Ca2Pd3In (R-3m, no. 166) by r²SCAN → a-axis length 5.711 Å, c lattice constant 12.91 Å, mass per unit volume 7.027 g/cm^3, mean distance to the closest neighbouring atom 2.852 Å
Li3LuAs2 (C2/m, no. 12) by HSE → a-axis length 7.237 Å, b-axis length 4.181 Å, c lattice constant 6.678 Å, mass per unit volume 5.680 g/cm^3, mean distance to the closest neighbouring atom 2.596 Å, mean nearest-neighbour (NN) distance of lutetium for a coordination number of 6 2.926 Å
In3SbTe2 (P-3m1, no. 164) by r²SCAN → a-axis length 4.370 Å, c lattice constant 10.66 Å, mass per unit volume 6.791 g/cm^3, mean distance to the closest neighbouring atom 3.058 Å
CuPN2 (I-42d, no. 122), under uniaxial strain of -1.2% in the [001] direction by r²SCAN → a-axis length 4.482 Å, c lattice constant 7.599 Å, mass per unit volume 5.332 g/cm^3, mean distance to the closest neighbouring atom 1.759 Å, shortest Cu–X distance (X in the first shell) 2.099 Å, maximum first-shell Cu–neighbour separation r_max 2.099 Å; vs measured: unstrained CuPN2 (I-42d): a = 4.503, c = 7.616 Å (powder X-ray diffraction)
Zr3Ti3SiAs2 (P-62m, no. 189) by r²SCAN → a-axis length 6.960 Å, c lattice constant 3.779 Å, mass per unit volume 6.235 g/cm^3, mean distance to the closest neighbouring atom 2.666 Å
H4NF (P6_3mc, no. 186), at 9 GPa by HSE → a-axis length 4.417 Å, c lattice constant 5.415 Å, mass per unit volume 1.345 g/cm^3, mean distance to the closest neighbouring atom 1.116 Å, shortest N–X distance (X in the first shell) 1.028 Å, maximum first-shell N–neighbour separation r_max 1.032 Å; vs measured: H4NF (P63mc) at ambient pressure: a = 4.436, c = 7.158 Å (diffraction); H4NF (solid, P63mc) at ambient pressure: density = 1.009 g/cm³ (298 K, hexagonal)
HfPd2Au (Fmmm, no. 69) by r²SCAN → a-axis length 5.710 Å, b-axis length 5.714 Å, c lattice constant 8.078 Å, mass per unit volume 14.83 g/cm^3, mean distance to the closest neighbouring atom 2.855 Å, mean nearest-neighbour (NN) distance of palladium for a coordination number of 12 2.856 Å
K2MgC2O6 (R-3m, no. 166) by HSE → a-axis length 5.160 Å, c lattice constant 17.55 Å, mass per unit volume 2.740 g/cm^3, mean distance to the closest neighbouring atom 1.626 Å; vs measured: a = 5.154, c = 17.288 Å (single crystal, synchrotron single-crystal XRD), density = 2.671 g/cm³ (single crystal)
Ca2LaNbO6 (R3, no. 146) by r²SCAN → a-axis length 5.771 Å, c lattice constant 14.96 Å, mass per unit volume 4.708 g/cm^3, mean distance to the closest neighbouring atom 2.101 Å, shortest Nb–X distance (X in the first shell) 1.951 Å, maximum first-shell Nb–neighbour separation r_max 2.085 Å
InSn (C2/m, no. 12) by GGA-PBEsol → a-axis length 5.764 Å, b-axis length 3.315 Å, c lattice constant 5.798 Å, mass per unit volume 7.433 g/cm^3, mean distance to the closest neighbouring atom 3.315 Å, conventional unit-cell parameter β 109.6 °
HgBr3 (C2, no. 5) by GGA-PBEsol → a-axis length 12.08 Å, b-axis length 6.291 Å, c lattice constant 8.930 Å, mass per unit volume 5.111 g/cm^3, mean distance to the closest neighbouring atom 2.594 Å, conventional unit-cell parameter β 122.5 °
Mo2Si3C5 (R3m, no. 160), (0001)-plane biaxial strain: -1% by r²SCAN → a-axis length 3.077 Å, c lattice constant 40.65 Å, mass per unit volume 5.025 g/cm^3, mean distance to the closest neighbouring atom 1.915 Å, shortest C–X distance (X in the first shell) 1.874 Å, maximum first-shell C–neighbour separation r_max 2.119 Å
PdNiGe (P4/nmm, no. 129), under uniaxial strain of +1% in the [110] direction by r²SCAN → a-axis length 3.624 Å, c lattice constant 6.193 Å, mass per unit volume 9.709 g/cm^3, mean distance to the closest neighbouring atom 2.391 Å, shortest Ni–X distance (X in the first shell) 2.358 Å, maximum first-shell Ni–neighbour separation r_max 2.578 Å; vs measured: unstrained PdNiGe (PbFCl type, P4/nmm): a = 3.595, c = 6.272 Å (X-ray diffraction), density = 9.74 g/cm³ (X-ray density, X-ray diffraction)
CsRb3Br8 (Cm) by GGA-PBEsol → a-axis length 19.33 Å, b-axis length 6.469 Å, c lattice constant 8.850 Å, mass per unit volume 3.470 g/cm^3, mean distance to the closest neighbouring atom 2.932 Å, conventional unit-cell parameter β 117.2 °
V2IrC (R3m, no. 160) by r²SCAN → a-axis length 2.835 Å, c lattice constant 19.62 Å, mass per unit volume 11.16 g/cm^3, mean distance to the closest neighbouring atom 2.160 Å
half-Heusler TiPtGe (F-43m) by r²SCAN → a-axis length 5.950 Å, mass per unit volume 9.953 g/cm^3, mean distance to the closest neighbouring atom 2.576 Å; vs measured: a = 5.935 Å (powder, diffraction)